NiCu<sub>2</sub>Al<sub>2</sub> intermetallic in R3m by SevenNet-l3i5 (machine-learned potential) -> cell volume per atom 12.8 A^3/atom
RuMo intermetallic in Cmmm by r²SCAN -> cell volume per atom 14.7 A^3/atom
Sb<sub>2</sub>OSe<sub>2</sub> in P4/nmm, -2% [100] uniaxial strain by PBE+D4 -> cell volume per atom 22.0 A^3/atom
HgCdPCl in Pmm2, -1.2% isotropic strain within the (010) plane by PBE -> cell volume per atom 28.9 A^3/atom
cubic TiO<sub>2</sub> in Fm-3m by PBEsol -> cell volume per atom 9.1 A^3/atom [measured: TiO2 (P42/mnm): volume = 10.40 Å³/atom (diffraction)]
Heusler SnNi<sub>2</sub>Mn in Fm-3m by PBEsol -> cell volume per atom 13.2 A^3/atom [measured: volume = 13.85 Å³/atom (diffraction)]
hcp Cd in P6<sub>3</sub>/mmc, -4.5% isotropic strain within the (10-10) plane by PBEsol -> cell volume per atom 20.9 A^3/atom [measured: unstrained Cd (P63/mmc): volume = 21.59 Å³/atom (diffraction)]
SrAl2TiO6 in I-42m by PBE -> cell volume per atom 10.1 A^3/atom